Computed values

crystal & space group & system & measured & theory & remark & result \\
\hline
TaGe & F-43m, no. 216 & - & - & mBEEF & - & mean density of states in a window of roughly ±0.2 eV centred on E$_F$ 0.746 states/eV per atom; average Fermi velocity 4.130 10⁵ m/s \\
Al$_3$Ir$_6$Y$_2$B & P-6m2, no. 187 & - & - & GGA-PBEsol & - & mean density of states in a window of roughly ±0.4 eV centred on E$_F$ 0.503 states/eV per atom \\
Sc3Au2In & P4/mmm & - & - & r²SCAN-L & - & atomic volume 20.5 Å^3/atom \\
CoIr$_2$Zr$_4$ & R-3m, no. 166 & - & - & r²SCAN & - & magnetic moment per atom 0.18 μB per atom \\
lanthanum disilicate (La$_2$Si$_2$O$_7$) & C2/m, no. 12 & - & - & MACE-MPA-0 (machine-learned potential) & without LO-TO splitting & highest optical phonon frequency at Γ 991 1/cm \\
Al$_4$RuNiCo$_2$ & Pmm2, no. 25 & - & - & r²SCAN & without LO-TO splitting & highest optical phonon frequency at Γ 416 1/cm \\
Al$_2$SrP$_2$ & P6$_3$/mmc, no. 194 & - & - & HSE & - & calculated E$_g$ (direct) 2.056 eV \\
SrTaH7 & P21/m & at 6 GPa & - & HSEsol & - & calculated band-gap energy 2.00 eV \\
SrIr2Si2 & I4/mmm & +3% uniaxial strain along [100] & - & GGA-PBEsol & - & mean density of states in a window of roughly ±0.2 eV centred on E$_F$ 0.277 states/eV per atom; E(ε) − E(0) 11.12 meV per atom; uniaxial stress (+ tensile, − compressive) 6.821 GPa \\
VCo3B2 & P6/mmm & - & - & GGA-PBEsol & - & incompressibility 281 GPa \\
ZnNi$_2$Co & P4/mmm, no. 123 & - & - & r²SCAN+rVV10 & doubtful: it relaxed to a cell whose proportions differ from the given one's by over 8% & atomic volume 11.2 Å^3/atom \\
ZnAg$_2$BaSi & Imm2, no. 44 & - & - & r²SCAN & - & ΔE$_f$ -0.18 eV/atom \\
SrCaTi4O10 & P1 & - & - & MACE-MPA-0 (machine-learned potential) & - & incompressibility 88 GPa \\
TiAgAl3 & P3m1 & at 5 GPa & - & EAM (force field) & - & atomic volume 18.4 Å^3/atom \\
ordered MgZnZr$_{0.5}$Ti$_{0.5}$Ir & P-4m2, no. 115 & - & - & SOGGA & - & ΔE$_f$ -0.42 eV/atom \\
Ni$_2$YB$_2$ & Fddd, no. 70 & +2% uniaxial strain along [001] & - & PET-MAD-S 1.6 (machine-learned potential) & doubtful: it relaxed to a cell whose proportions differ from the given one's by over 8% & E(ε) − E(0) 0.841 meV per atom; uniaxial stress (+ tensile, − compressive) 0.994 GPa \\
ordered Mg$_{1.5}$Hg$_{0.5}$Ag & P4/mmm, no. 123 & - & - & M06-SX & - & calculated band-gap energy 0.00 eV \\
Ni & Im-3m & - & Ni (Fm-3m): volume 10.94 Å³/atom (diffraction) & LDA & - & atomic volume 10.1 Å^3/atom \\
ordered In$_{0.5}$Al$_{0.5}$Ag$_3$ & P4/mmm, no. 123 & - & - & r²SCAN & - & atomic volume 17.5 Å^3/atom \\
Mo2WIn3O12 & C2/m & - & - & GGA-PBEsol & - & ΔE$_f$ -1.84 eV/atom \\
ordered Rb$_{0.25}$K$_{1.75}$O & Imm2, no. 44 & - & - & HSE & - & calculated E$_g$ (direct) 1.818 eV \\
KRhGeS4 & Imma & on the lattice of AgRhGeS4 & - & LC-ωPBE & - & calculated E$_g$ (direct) 6.998 eV; median energy of optical transitions 11.47 eV \\
AlCuNi & Imma, no. 74 & at 4.5 GPa & - & v2-sregTM & - & mean density of states in a window of roughly ±0.2 eV centred on E$_F$ 0.495 states/eV per atom \\
AgCoW$_2$ & Pmm2, no. 25 & - & - & SevenNet-l3i5 (machine-learned potential) & - & atomic volume 15.2 Å^3/atom \\
CuSc$_5$Se$_6$S$_2$ & R3m, no. 160 & +1% biaxial strain in the (0001) plane & - & r²SCAN & - & E(ε) − E(0) 1.495 meV per atom; average of the two in-plane principal stresses (tension taken as positive) 1.056 GPa \\
Ga3Al2PSb4 & R3m & - & - & r²SCAN & - & ΔE$_f$ -0.24 eV/atom \\
SrZn5 & F-43m & - & SrZn5 (Pnma): volume 19.59 Å³/atom (diffraction) & GGA-PBEsol & - & atomic volume 18.2 Å^3/atom \\
PbGeSeO$_6$ & P312, no. 149 & on the lattice of PbGeTeO6 & - & r²SCAN & - & incompressibility 90 GPa \\
Ta8Mg & I4/mmm & - & - & PET-OMAD-S (machine-learned potential) & - & incompressibility 155 GPa \\
AlCuF$_5$ & Immm, no. 71 & - & - & rSCAN & doubtful: it includes the strain energy of another functional's geometry & ΔE$_f$ -2.99 eV/atom \\
ordered Cs$_{1.5}$K$_{0.5}$AgP & Pm, no. 6 & - & - & TPSS & - & directional harmonic mean hole mass ⟨1/m$_h$*⟩⁻¹ 1.882 m_0 \\
Fe2PtNi5 & Cmmm & +1% biaxial strain in the (001) plane & - & CHGNet 0.3.0 (machine-learned potential) & - & atomic volume 11.7 Å^3/atom \\